EAM (force field) gives L12 Au3Ni (Pm-3m) a bulk modulus B_0 of 164 GPa.

DFT-PBEsol gives YCdInO4 (R3m) a ΔE_f of -2.0 eV per atom.

LAK predicts that Ni2GeSi (P21/m) (ε_biax = +2.4% in the (001) plane) has a calculated band gap E_g of 0.0 eV.

EAM (force field) predicts that Co (Fm-3m) (-0.5% uniaxial strain along [110]) has a mean atomic volume of 11 A^3/atom. When unstrained Co (Fm-3m) is measured, the volume is 11.13 Å³/atom (291 K, diffraction).